Relaxed structures from a DFT study of Sc on Mo's site in MoSe2 (P63/mmc)

They can include metastable forms and reference structures, such as a clean host or a free molecule. Learned potentials proposed many of the starting structures, and made any amorphous part.

A periodic cell (Mo17ScSe36, charge -1), relaxed in r2SCAN+rVV10:
54
Lattice="9.916 0 0 4.958 8.5875 0 0 0 13.0926" pbc="T T T"
Se 1.735 0.901 1.597
Se 8.179 0.908 1.589
Se 4.956 0.953 1.607
Se 3.304 3.821 1.624
Se 6.628 3.819 1.627
Se 9.912 3.919 1.599
Se 4.964 6.703 1.629
Se 8.287 6.69 1.59
Se 11.558 6.682 1.601
Mo 3.336 1.894 3.269
Mo 6.561 1.894 3.271
Sc 9.898 1.898 3.269
Mo 4.963 4.777 3.27
Mo 8.263 4.839 3.271
Mo 11.569 4.81 3.271
Mo 6.674 7.597 3.268
Mo 9.912 7.629 3.27
Mo 13.174 7.595 3.268
Se 1.736 0.9 4.939
Se 8.182 0.905 4.949
Se 4.956 0.951 4.933
Se 3.306 3.82 4.915
Se 6.629 3.817 4.913
Se 9.911 3.915 4.942
Se 4.966 6.703 4.909
Se 8.286 6.691 4.948
Se 11.56 6.681 4.938
Se 3.305 1.907 8.156
Se 6.611 1.907 8.156
Se 9.916 1.908 8.156
Se 4.957 4.77 8.157
Se 8.263 4.769 8.156
Se 11.568 4.77 8.155
Se 6.61 7.633 8.158
Se 9.917 7.634 8.157
Se 13.22 7.633 8.156
Mo 1.657 0.959 9.817
Mo 4.962 0.96 9.816
Mo 8.268 0.958 9.816
Mo 3.309 3.82 9.816
Mo 6.615 3.82 9.816
Mo 9.921 3.821 9.816
Mo 4.962 6.684 9.816
Mo 8.267 6.683 9.816
Mo 11.575 6.682 9.816
Se 3.304 1.907 11.477
Se 6.61 1.907 11.477
Se 9.915 1.908 11.477
Se 4.957 4.771 11.476
Se 8.263 4.771 11.475
Se 11.568 4.771 11.477
Se 6.61 7.635 11.476
Se 9.918 7.634 11.475
Se 13.22 7.634 11.477

A periodic cell (Mo17ScSe36, charge -1, atomic moments summing to 1.7 μB), relaxed in r2SCAN+rVV10 with forces of up to 0.16 eV/Å left:
54
Lattice="9.916 0 0 4.958 8.5875 0 0 0 13.0926" pbc="T T T"
Se 1.742 0.898 1.587
Se 4.978 0.949 1.594
Se 8.206 0.924 1.582
Se 3.279 3.808 1.637
Se 6.604 3.827 1.618
Se 9.915 3.912 1.58
Se 4.964 6.702 1.634
Se 8.288 6.676 1.583
Se 11.559 6.701 1.591
Mo 3.365 1.865 3.27
Mo 6.573 1.912 3.27
Sc 9.91 1.907 3.271
Mo 4.942 4.774 3.27
Mo 8.235 4.81 3.27
Mo 11.539 4.843 3.27
Mo 6.686 7.579 3.27
Mo 9.916 7.631 3.27
Mo 13.171 7.614 3.27
Se 4.979 0.947 4.946
Se 3.28 3.807 4.902
Se 6.605 3.826 4.921
Se 4.964 6.701 4.907
Se 11.56 6.699 4.949
Se 1.744 0.897 4.953
Se 8.206 0.921 4.959
Se 9.915 3.91 4.961
Se 8.289 6.675 4.956
Se 3.305 1.907 8.156
Se 6.611 1.908 8.157
Se 9.916 1.908 8.155
Se 4.955 4.771 8.155
Se 8.262 4.769 8.156
Se 11.568 4.77 8.155
Se 6.61 7.633 8.157
Se 9.916 7.634 8.158
Se 13.221 7.634 8.155
Mo 1.658 0.958 9.815
Mo 4.963 0.96 9.816
Mo 8.269 0.959 9.816
Mo 3.309 3.82 9.815
Mo 6.613 3.821 9.816
Mo 9.921 3.821 9.816
Mo 4.961 6.683 9.816
Mo 8.266 6.683 9.816
Mo 11.575 6.683 9.815
Se 3.304 1.907 11.476
Se 6.612 1.908 11.476
Se 9.916 1.907 11.476
Se 4.955 4.77 11.476
Se 8.262 4.769 11.474
Se 11.568 4.771 11.475
Se 6.609 7.633 11.475
Se 9.917 7.632 11.473
Se 13.22 7.634 11.475

A periodic cell (Mo17ScSe36, charge +1), relaxed in r2SCAN+rVV10 with forces of up to 0.12 eV/Å left:
54
Lattice="9.916 0 0 4.958 8.5875 0 0 0 13.0926" pbc="T T T"
Se 1.736 0.883 1.598
Se 8.188 0.903 1.596
Se 4.956 0.954 1.635
Se 3.313 3.826 1.633
Se 6.599 3.827 1.621
Se 9.906 3.885 1.59
Se 4.97 6.735 1.644
Se 8.303 6.658 1.587
Se 11.547 6.664 1.603
Mo 3.32 1.92 3.284
Mo 6.569 1.929 3.283
Sc 9.902 1.892 3.287
Mo 4.953 4.803 3.278
Mo 8.257 4.788 3.28
Mo 11.544 4.787 3.282
Mo 6.725 7.591 3.271
Mo 9.914 7.607 3.278
Mo 13.141 7.604 3.271
Se 4.955 0.951 4.922
Se 3.31 3.834 4.927
Se 6.601 3.832 4.936
Se 4.969 6.737 4.906
Se 1.737 0.886 4.963
Se 8.182 0.904 4.963
Se 9.907 3.891 4.971
Se 8.296 6.664 4.968
Se 11.553 6.674 4.951
Se 3.307 1.904 8.161
Se 6.609 1.904 8.16
Se 9.916 1.903 8.16
Se 4.956 4.768 8.162
Se 8.266 4.768 8.159
Se 11.567 4.768 8.158
Se 6.613 7.631 8.161
Se 9.916 7.633 8.164
Se 13.221 7.633 8.159
Mo 1.659 0.958 9.815
Mo 4.963 0.96 9.818
Mo 8.268 0.96 9.816
Mo 3.308 3.821 9.815
Mo 6.617 3.821 9.813
Mo 9.921 3.821 9.813
Mo 4.962 6.687 9.815
Mo 8.267 6.683 9.815
Mo 11.575 6.683 9.814
Se 3.3 1.909 11.473
Se 6.611 1.911 11.472
Se 9.915 1.909 11.471
Se 4.955 4.774 11.467
Se 8.262 4.771 11.468
Se 11.566 4.773 11.47
Se 6.61 7.636 11.471
Se 9.916 7.633 11.469
Se 13.216 7.637 11.47

A periodic cell (Mo17ScSe36, charge +1, atomic moments summing to 1.7 μB), relaxed in r2SCAN+rVV10 with forces of up to 0.16 eV/Å left:
54
Lattice="9.916 0 0 4.958 8.5875 0 0 0 13.0926" pbc="T T T"
Se 1.739 0.895 1.59
Se 4.968 0.946 1.597
Se 8.196 0.914 1.585
Se 3.291 3.809 1.633
Se 6.625 3.816 1.628
Se 9.911 3.924 1.591
Se 4.965 6.691 1.626
Se 8.285 6.691 1.58
Se 11.56 6.694 1.594
Mo 3.35 1.869 3.272
Mo 6.564 1.887 3.277
Sc 9.908 1.902 3.272
Mo 4.955 4.768 3.272
Mo 8.252 4.846 3.274
Mo 11.556 4.833 3.272
Mo 6.667 7.584 3.27
Mo 9.916 7.635 3.272
Mo 13.178 7.6 3.268
Se 4.964 0.945 4.947
Se 3.289 3.813 4.91
Se 6.625 3.819 4.918
Se 4.962 6.692 4.916
Se 11.562 6.697 4.948
Se 1.737 0.899 4.953
Se 8.196 0.916 4.958
Se 9.909 3.928 4.953
Se 8.283 6.697 4.963
Se 3.306 1.904 8.159
Se 6.611 1.904 8.159
Se 9.916 1.905 8.158
Se 4.957 4.768 8.161
Se 8.264 4.768 8.158
Se 11.567 4.767 8.157
Se 6.611 7.632 8.161
Se 9.916 7.633 8.161
Se 13.222 7.633 8.158
Mo 1.658 0.959 9.815
Mo 4.963 0.96 9.815
Mo 8.268 0.959 9.814
Mo 3.309 3.82 9.814
Mo 6.617 3.821 9.813
Mo 9.921 3.821 9.812
Mo 4.963 6.685 9.815
Mo 8.267 6.683 9.814
Mo 11.575 6.683 9.813
Se 3.302 1.909 11.471
Se 6.611 1.909 11.47
Se 9.914 1.91 11.47
Se 4.955 4.772 11.467
Se 8.262 4.772 11.467
Se 11.566 4.773 11.469
Se 6.609 7.636 11.47
Se 9.916 7.634 11.467
Se 13.218 7.636 11.469

A periodic cell (Mo17ScSe36, atomic moments summing to 0.9 μB), relaxed in r2SCAN+rVV10 with forces of up to 0.15 eV/Å left:
54
Lattice="9.916 0 0 4.958 8.5875 0 0 0 13.0926" pbc="T T T"
Se 1.725 0.896 1.596
Se 8.179 0.906 1.593
Se 4.947 0.953 1.623
Se 3.307 3.826 1.627
Se 6.614 3.822 1.626
Se 9.904 3.9 1.596
Se 4.96 6.716 1.638
Se 8.286 6.68 1.594
Se 11.55 6.673 1.604
Mo 3.317 1.911 3.275
Mo 6.559 1.906 3.276
Sc 9.899 1.889 3.278
Mo 4.955 4.787 3.274
Mo 8.265 4.813 3.275
Mo 11.551 4.792 3.275
Mo 6.688 7.603 3.273
Mo 9.909 7.62 3.274
Mo 13.152 7.599 3.273
Se 4.947 0.951 4.925
Se 3.307 3.826 4.922
Se 6.614 3.822 4.922
Se 4.961 6.716 4.909
Se 11.551 6.674 4.943
Se 1.728 0.893 4.954
Se 8.177 0.904 4.957
Se 9.905 3.901 4.955
Se 8.286 6.68 4.953
Se 3.306 1.906 8.155
Se 6.611 1.906 8.155
Se 9.916 1.906 8.155
Se 4.958 4.77 8.156
Se 8.265 4.769 8.155
Se 11.568 4.769 8.154
Se 6.612 7.633 8.157
Se 9.917 7.633 8.157
Se 13.221 7.633 8.155
Mo 1.658 0.959 9.814
Mo 4.963 0.961 9.813
Mo 8.268 0.959 9.813
Mo 3.31 3.821 9.813
Mo 6.616 3.821 9.812
Mo 9.921 3.821 9.812
Mo 4.963 6.686 9.813
Mo 8.268 6.684 9.813
Mo 11.575 6.683 9.812
Se 3.304 1.909 11.472
Se 6.61 1.909 11.471
Se 9.915 1.909 11.471
Se 4.957 4.772 11.469
Se 8.263 4.772 11.469
Se 11.567 4.773 11.47
Se 6.61 7.636 11.471
Se 9.917 7.635 11.469
Se 13.218 7.636 11.471

A periodic cell (Mo17ScSe36, atomic moments summing to 2.6 μB), relaxed in r2SCAN+rVV10 with forces of up to 0.15 eV/Å left:
54
Lattice="9.916 0 0 4.958 8.5875 0 0 0 13.0926" pbc="T T T"
Se 1.732 0.905 1.578
Se 4.965 0.945 1.588
Se 8.199 0.918 1.58
Se 3.293 3.812 1.631
Se 6.623 3.818 1.628
Se 9.913 3.915 1.578
Se 4.963 6.693 1.628
Se 8.284 6.692 1.584
Se 11.558 6.694 1.587
Mo 3.355 1.873 3.27
Mo 6.558 1.884 3.272
Sc 9.914 1.906 3.27
Mo 4.955 4.768 3.27
Mo 8.258 4.837 3.271
Mo 11.561 4.832 3.27
Mo 6.666 7.595 3.269
Mo 9.919 7.636 3.27
Mo 13.171 7.6 3.268
Se 3.293 3.813 4.909
Se 6.624 3.818 4.913
Se 4.963 6.693 4.912
Se 1.733 0.905 4.962
Se 4.964 0.943 4.953
Se 8.199 0.918 4.96
Se 9.912 3.914 4.962
Se 8.284 6.693 4.956
Se 11.56 6.694 4.952
Se 3.305 1.907 8.159
Se 6.61 1.906 8.159
Se 9.916 1.907 8.157
Se 4.957 4.77 8.158
Se 8.263 4.769 8.158
Se 11.567 4.769 8.157
Se 6.61 7.632 8.159
Se 9.915 7.633 8.161
Se 13.222 7.634 8.158
Mo 1.657 0.958 9.816
Mo 4.962 0.96 9.817
Mo 8.268 0.959 9.816
Mo 3.31 3.821 9.816
Mo 6.615 3.821 9.815
Mo 9.921 3.821 9.816
Mo 4.962 6.683 9.817
Mo 8.266 6.683 9.816
Mo 11.574 6.683 9.815
Se 3.303 1.908 11.474
Se 6.611 1.909 11.474
Se 9.915 1.908 11.474
Se 4.957 4.771 11.473
Se 8.262 4.77 11.472
Se 11.567 4.771 11.473
Se 6.61 7.634 11.474
Se 9.915 7.633 11.471
Se 13.219 7.634 11.473

A periodic cell (Mo17ScSe36, charge -2, atomic moments summing to 0.8 μB), relaxed in r2SCAN+rVV10:
54
Lattice="9.916 0 0 4.958 8.5875 0 0 0 13.0926" pbc="T T T"
Se 1.721 0.909 1.591
Se 8.185 0.913 1.587
Se 4.954 0.95 1.601
Se 3.295 3.816 1.632
Se 6.621 3.817 1.633
Se 9.909 3.905 1.593
Se 4.958 6.697 1.635
Se 8.276 6.689 1.603
Se 11.555 6.684 1.6
Mo 3.338 1.886 3.274
Mo 6.553 1.89 3.275
Sc 9.898 1.897 3.276
Mo 4.954 4.773 3.274
Mo 8.259 4.826 3.274
Mo 11.56 4.815 3.275
Mo 6.657 7.603 3.274
Mo 9.909 7.631 3.274
Mo 13.169 7.595 3.274
Se 4.953 0.948 4.947
Se 3.295 3.816 4.915
Se 6.621 3.817 4.914
Se 4.959 6.696 4.914
Se 8.276 6.689 4.944
Se 11.555 6.683 4.948
Se 1.724 0.907 4.957
Se 8.184 0.91 4.963
Se 9.909 3.904 4.958
Se 11.568 4.77 8.15
Se 13.221 7.635 8.15
Se 3.305 1.909 8.151
Se 6.611 1.908 8.15
Se 9.916 1.909 8.15
Se 4.957 4.771 8.15
Se 8.263 4.77 8.151
Se 6.61 7.633 8.152
Se 9.916 7.635 8.152
Mo 1.658 0.958 9.812
Mo 4.963 0.961 9.813
Mo 8.268 0.959 9.813
Mo 3.31 3.821 9.813
Mo 6.614 3.821 9.813
Mo 9.921 3.822 9.814
Mo 4.962 6.683 9.813
Mo 8.266 6.683 9.813
Mo 11.575 6.683 9.812
Se 3.304 1.908 11.476
Se 6.612 1.907 11.476
Se 9.916 1.908 11.475
Se 4.958 4.771 11.476
Se 8.262 4.77 11.474
Se 11.569 4.771 11.475
Se 6.61 7.635 11.475
Se 9.918 7.633 11.473
Se 13.221 7.635 11.475

A periodic cell (Mo17ScSe36, charge -3), relaxed in r2SCAN+rVV10 with forces of up to 0.11 eV/Å left:
54
Lattice="9.916 0 0 4.958 8.5875 0 0 0 13.0926" pbc="T T T"
Se 1.735 0.917 1.573
Se 8.214 0.927 1.585
Se 4.98 0.952 1.585
Se 3.304 3.816 1.64
Se 6.632 3.822 1.632
Se 9.926 3.912 1.572
Se 4.973 6.696 1.636
Se 8.287 6.695 1.612
Se 11.577 6.703 1.59
Mo 3.369 1.871 3.272
Mo 6.563 1.892 3.273
Sc 9.919 1.907 3.271
Mo 4.967 4.775 3.273
Mo 8.276 4.822 3.271
Mo 11.567 4.841 3.271
Mo 6.66 7.615 3.274
Mo 9.933 7.645 3.273
Mo 13.187 7.599 3.276
Se 3.303 3.817 4.904
Se 6.634 3.823 4.909
Se 4.973 6.694 4.915
Se 8.287 6.694 4.933
Se 1.736 0.918 4.97
Se 8.211 0.923 4.968
Se 4.98 0.951 4.961
Se 9.926 3.905 4.969
Se 11.576 6.7 4.956
Se 4.97 4.779 8.149
Se 3.318 1.915 8.154
Se 6.624 1.915 8.154
Se 9.929 1.918 8.154
Se 8.275 4.777 8.155
Se 11.58 4.778 8.154
Se 6.62 7.639 8.154
Se 9.928 7.642 8.156
Se 13.235 7.644 8.152
Mo 1.671 0.964 9.817
Mo 4.975 0.968 9.82
Mo 8.281 0.966 9.819
Mo 3.324 3.829 9.819
Mo 6.624 3.827 9.818
Mo 9.932 3.83 9.821
Mo 4.973 6.688 9.819
Mo 8.278 6.689 9.819
Mo 11.588 6.69 9.817
Se 3.316 1.914 11.484
Se 6.626 1.914 11.486
Se 9.93 1.915 11.483
Se 4.971 4.777 11.488
Se 8.273 4.777 11.483
Se 11.582 4.779 11.483
Se 6.621 7.641 11.483
Se 9.929 7.639 11.482
Se 13.234 7.642 11.483

A periodic cell (Mo37ScSe76, charge -1, atomic moments summing to 1.7 μB), relaxed in r2SCAN+rVV10:
114
Lattice="-11.5687 -8.5875 0 -13.2214 5.725 0 -6.6107 0 -13.0926" pbc="T T T"
Se -16.435 -7.685 -11.496
Se -24.778 -4.776 -11.48
Se -21.488 -4.768 -11.477
Se -18.184 -4.659 -11.503
Se -26.396 -1.931 -11.499
Se -23.129 -1.903 -11.478
Se -19.849 -1.867 -11.478
Se -13.25 -1.916 -11.483
Se -9.974 -1.936 -11.488
Se -16.535 -1.846 -11.495
Se -24.817 0.946 -11.48
Se -11.608 0.948 -11.48
Se -8.359 0.901 -11.502
Se -21.503 0.976 -11.484
Se -18.199 0.982 -11.48
Se -14.882 0.959 -11.485
Se -16.49 3.789 -11.497
Se -19.845 3.85 -11.455
Se -14.915 -4.782 -11.449
Sc -18.196 -6.67 -9.819
Mo -14.783 -6.732 -9.819
Mo -26.427 -3.826 -9.819
Mo -23.134 -3.814 -9.819
Mo -19.872 -3.766 -9.819
Mo -13.244 -3.817 -9.819
Mo -16.556 -3.709 -9.819
Mo -24.784 -0.96 -9.819
Mo -11.607 -0.966 -9.819
Mo -8.358 -0.984 -9.82
Mo -21.496 -0.919 -9.819
Mo -18.187 -0.92 -9.82
Mo -14.885 -0.938 -9.819
Mo -23.169 1.898 -9.819
Mo -19.854 1.928 -9.819
Mo -16.526 1.907 -9.819
Mo -13.243 1.905 -9.819
Mo -9.976 1.912 -9.819
Mo -18.102 4.713 -9.819
Se -21.488 -4.768 -8.162
Se -14.914 -4.783 -8.189
Se -11.595 -4.779 -8.159
Se -23.129 -1.903 -8.16
Se -19.849 -1.867 -8.161
Se -13.25 -1.916 -8.155
Se -9.973 -1.936 -8.151
Se -11.608 0.948 -8.158
Se -21.503 0.976 -8.155
Se -18.198 0.982 -8.159
Se -14.882 0.958 -8.154
Se -13.21 3.812 -8.159
Se -19.845 3.85 -8.184
Se -16.434 -7.686 -8.142
Se -18.184 -4.659 -8.136
Se -26.395 -1.931 -8.14
Se -16.535 -1.846 -8.143
Se -8.358 0.902 -8.137
Se -16.49 3.79 -8.141
Se -18.178 -6.679 -4.938
Se -14.872 -6.679 -4.933
Se -11.568 -6.679 -4.929
Se -23.137 -3.815 -4.932
Se -19.833 -3.816 -4.935
Se -16.525 -3.816 -4.935
Se -13.221 -3.818 -4.932
Se -9.917 -3.817 -4.931
Se -21.485 -0.955 -4.932
Se -18.179 -0.954 -4.934
Se -14.872 -0.954 -4.932
Se -11.568 -0.954 -4.933
Se -8.263 -0.955 -4.935
Se -4.958 -0.955 -4.934
Se -19.832 1.91 -4.934
Se -16.526 1.908 -4.932
Se -13.221 1.909 -4.932
Se -9.916 1.909 -4.934
Se -14.874 4.772 -4.931
Mo -13.22 -7.633 -3.269
Mo -21.484 -4.77 -3.273
Mo -18.178 -4.77 -3.277
Mo -14.873 -4.77 -3.272
Mo -11.568 -4.77 -3.269
Mo -8.262 -4.77 -3.274
Mo -23.136 -1.908 -3.27
Mo -19.831 -1.908 -3.274
Mo -16.525 -1.908 -3.273
Mo -13.22 -1.909 -3.272
Mo -9.915 -1.907 -3.273
Mo -6.61 -1.908 -3.273
Mo -18.179 0.955 -3.274
Mo -14.873 0.955 -3.272
Mo -11.568 0.955 -3.273
Mo -8.262 0.955 -3.277
Mo -4.956 0.955 -3.276
Mo -16.526 3.817 -3.272
Mo -13.22 3.818 -3.272
Se -14.875 -6.679 -1.612
Se -11.567 -6.679 -1.607
Se -23.137 -3.817 -1.611
Se -19.831 -3.817 -1.615
Se -16.527 -3.817 -1.614
Se -13.222 -3.816 -1.611
Se -9.914 -3.816 -1.612
Se -6.611 -3.817 -1.613
Se -21.483 -0.953 -1.612
Se -18.178 -0.954 -1.614
Se -14.874 -0.954 -1.613
Se -11.568 -0.954 -1.613
Se -8.262 -0.953 -1.615
Se -4.958 -0.953 -1.613
Se -16.527 1.908 -1.613
Se -13.221 1.91 -1.612
Se -9.915 1.908 -1.615
Se -6.61 1.909 -1.617
Se -14.874 4.77 -1.611

A periodic cell (Mo37ScSe76, charge +1), relaxed in r2SCAN+rVV10:
114
Lattice="-11.5687 -8.5875 0 -13.2214 5.725 0 -6.6107 0 -13.0926" pbc="T T T"
Se -16.421 -7.703 -11.481
Se -24.764 -4.774 -11.473
Se -21.474 -4.778 -11.466
Se -14.883 -4.782 -11.467
Se -18.178 -4.672 -11.491
Se -9.982 -1.957 -11.496
Se -26.392 -1.928 -11.479
Se -23.118 -1.905 -11.481
Se -19.841 -1.86 -11.47
Se -16.52 -1.867 -11.476
Se -13.24 -1.92 -11.481
Se -24.803 0.939 -11.47
Se -14.876 0.949 -11.48
Se -11.617 0.936 -11.481
Se -8.371 0.882 -11.482
Se -21.485 0.976 -11.48
Se -18.189 0.977 -11.483
Se -16.466 3.771 -11.499
Se -19.833 3.866 -11.436
Sc -18.185 -6.676 -9.812
Mo -14.789 -6.687 -9.814
Mo -26.422 -3.838 -9.814
Mo -23.111 -3.81 -9.813
Mo -19.831 -3.764 -9.812
Mo -16.529 -3.76 -9.813
Mo -13.241 -3.822 -9.813
Mo -24.765 -0.969 -9.813
Mo -11.596 -0.977 -9.814
Mo -8.398 -1.004 -9.814
Mo -21.497 -0.923 -9.813
Mo -18.178 -0.917 -9.814
Mo -14.867 -0.945 -9.814
Mo -23.15 1.894 -9.813
Mo -19.834 1.926 -9.814
Mo -16.525 1.898 -9.814
Mo -13.237 1.903 -9.815
Mo -9.999 1.899 -9.814
Mo -18.047 4.718 -9.813
Se -21.476 -4.779 -8.161
Se -14.883 -4.782 -8.16
Se -11.581 -4.786 -8.157
Se -19.841 -1.86 -8.157
Se -16.52 -1.866 -8.152
Se -13.196 3.813 -8.155
Se -19.834 3.866 -8.193
Se -16.421 -7.705 -8.145
Se -18.179 -4.672 -8.134
Se -9.982 -1.957 -8.132
Se -26.392 -1.929 -8.148
Se -23.118 -1.905 -8.146
Se -13.24 -1.92 -8.147
Se -14.876 0.949 -8.149
Se -11.619 0.935 -8.147
Se -8.372 0.883 -8.145
Se -21.485 0.976 -8.148
Se -18.189 0.977 -8.146
Se -16.466 3.77 -8.128
Se -18.179 -6.68 -4.933
Se -14.872 -6.679 -4.929
Se -11.568 -6.679 -4.926
Se -23.136 -3.816 -4.928
Se -19.831 -3.816 -4.93
Se -16.525 -3.816 -4.929
Se -13.221 -3.817 -4.927
Se -9.916 -3.817 -4.927
Se -21.484 -0.954 -4.929
Se -18.178 -0.955 -4.93
Se -14.873 -0.954 -4.928
Se -11.569 -0.953 -4.927
Se -8.264 -0.954 -4.931
Se -4.956 -0.954 -4.931
Se -19.832 1.911 -4.931
Se -16.525 1.908 -4.929
Se -13.221 1.91 -4.927
Se -9.917 1.909 -4.929
Se -14.873 4.772 -4.927
Mo -13.221 -7.633 -3.268
Mo -21.484 -4.769 -3.272
Mo -18.178 -4.771 -3.272
Mo -14.873 -4.771 -3.27
Mo -11.569 -4.771 -3.268
Mo -8.262 -4.77 -3.272
Mo -23.136 -1.907 -3.269
Mo -19.831 -1.907 -3.272
Mo -16.526 -1.908 -3.27
Mo -13.221 -1.909 -3.27
Mo -9.915 -1.908 -3.271
Mo -6.61 -1.908 -3.273
Mo -18.179 0.954 -3.274
Mo -14.874 0.954 -3.27
Mo -11.569 0.955 -3.268
Mo -8.262 0.954 -3.274
Mo -4.957 0.955 -3.274
Mo -16.526 3.817 -3.271
Mo -13.22 3.818 -3.27
Se -14.876 -6.68 -1.612
Se -11.568 -6.68 -1.609
Se -23.136 -3.816 -1.611
Se -19.831 -3.816 -1.615
Se -16.526 -3.818 -1.613
Se -13.221 -3.817 -1.61
Se -9.915 -3.816 -1.612
Se -6.61 -3.817 -1.614
Se -21.483 -0.953 -1.612
Se -18.18 -0.953 -1.614
Se -14.874 -0.955 -1.612
Se -11.569 -0.955 -1.611
Se -8.263 -0.954 -1.615
Se -4.958 -0.953 -1.615
Se -16.528 1.908 -1.614
Se -13.222 1.911 -1.611
Se -9.915 1.909 -1.614
Se -6.61 1.908 -1.615
Se -14.875 4.771 -1.61

A periodic cell (Mo37ScSe76, atomic moments summing to 2.6 μB), relaxed in r2SCAN+rVV10:
114
Lattice="-11.5687 -8.5875 0 -13.2214 5.725 0 -6.6107 0 -13.0926" pbc="T T T"
Se -16.428 -7.686 -11.503
Se -24.767 -4.775 -11.482
Se -21.461 -4.778 -11.458
Se -14.891 -4.782 -11.458
Se -18.178 -4.656 -11.504
Se -26.388 -1.929 -11.496
Se -23.117 -1.907 -11.482
Se -16.521 -1.853 -11.498
Se -13.234 -1.92 -11.482
Se -9.96 -1.939 -11.496
Se -19.836 -1.848 -11.496
Se -24.798 0.942 -11.483
Se -11.613 0.935 -11.497
Se -8.357 0.901 -11.503
Se -21.49 0.974 -11.483
Se -18.182 0.978 -11.482
Se -14.871 0.957 -11.484
Se -19.832 3.843 -11.458
Se -16.481 3.789 -11.497
Sc -18.178 -6.676 -9.819
Mo -14.783 -6.725 -9.819
Mo -26.416 -3.828 -9.819
Mo -23.122 -3.814 -9.819
Mo -13.226 -3.825 -9.819
Mo -19.833 -3.712 -9.819
Mo -16.521 -3.715 -9.819
Mo -24.767 -0.963 -9.82
Mo -11.59 -0.965 -9.819
Mo -8.347 -1.005 -9.819
Mo -21.483 -0.928 -9.82
Mo -18.176 -0.924 -9.819
Mo -14.873 -0.942 -9.819
Mo -23.156 1.899 -9.819
Mo -19.837 1.922 -9.819
Mo -16.515 1.906 -9.819
Mo -13.227 1.905 -9.819
Mo -10.002 1.865 -9.819
Mo -18.093 4.72 -9.819
Se -21.461 -4.778 -8.181
Se -14.891 -4.782 -8.181
Se -11.577 -4.783 -8.156
Se -23.117 -1.907 -8.157
Se -13.234 -1.92 -8.157
Se -21.49 0.973 -8.156
Se -18.182 0.978 -8.157
Se -14.871 0.957 -8.155
Se -19.832 3.843 -8.181
Se -13.198 3.813 -8.157
Se -16.428 -7.687 -8.136
Se -18.178 -4.655 -8.135
Se -26.388 -1.929 -8.143
Se -16.52 -1.853 -8.141
Se -9.96 -1.939 -8.143
Se -19.836 -1.848 -8.143
Se -11.613 0.934 -8.141
Se -8.357 0.901 -8.135
Se -16.481 3.789 -8.142
Se -18.178 -6.679 -4.938
Se -14.872 -6.679 -4.933
Se -11.568 -6.679 -4.928
Se -23.136 -3.816 -4.932
Se -19.832 -3.816 -4.934
Se -16.525 -3.816 -4.934
Se -13.221 -3.818 -4.932
Se -9.917 -3.817 -4.931
Se -21.485 -0.954 -4.931
Se -18.179 -0.954 -4.932
Se -14.873 -0.954 -4.931
Se -11.568 -0.953 -4.931
Se -8.263 -0.955 -4.934
Se -4.958 -0.955 -4.934
Se -19.832 1.91 -4.933
Se -16.527 1.909 -4.931
Se -13.221 1.909 -4.931
Se -9.916 1.91 -4.934
Se -14.874 4.772 -4.931
Mo -13.221 -7.633 -3.27
Mo -21.484 -4.77 -3.273
Mo -18.178 -4.77 -3.276
Mo -14.873 -4.77 -3.273
Mo -11.568 -4.77 -3.27
Mo -8.263 -4.77 -3.273
Mo -23.136 -1.908 -3.27
Mo -19.832 -1.908 -3.273
Mo -16.526 -1.908 -3.273
Mo -13.22 -1.909 -3.273
Mo -9.915 -1.908 -3.273
Mo -6.61 -1.908 -3.273
Mo -18.179 0.955 -3.273
Mo -14.873 0.955 -3.273
Mo -11.568 0.955 -3.273
Mo -8.263 0.955 -3.277
Mo -4.957 0.955 -3.276
Mo -16.526 3.817 -3.273
Mo -13.22 3.818 -3.273
Se -14.875 -6.678 -1.613
Se -11.568 -6.679 -1.609
Se -23.137 -3.817 -1.612
Se -19.831 -3.817 -1.615
Se -16.526 -3.817 -1.614
Se -13.222 -3.816 -1.612
Se -9.914 -3.816 -1.613
Se -6.611 -3.817 -1.614
Se -21.483 -0.953 -1.613
Se -18.179 -0.954 -1.615
Se -14.873 -0.954 -1.614
Se -11.568 -0.954 -1.614
Se -8.262 -0.953 -1.616
Se -4.957 -0.953 -1.615
Se -16.527 1.909 -1.614
Se -13.221 1.91 -1.613
Se -9.915 1.908 -1.615
Se -6.61 1.909 -1.618
Se -14.873 4.771 -1.612
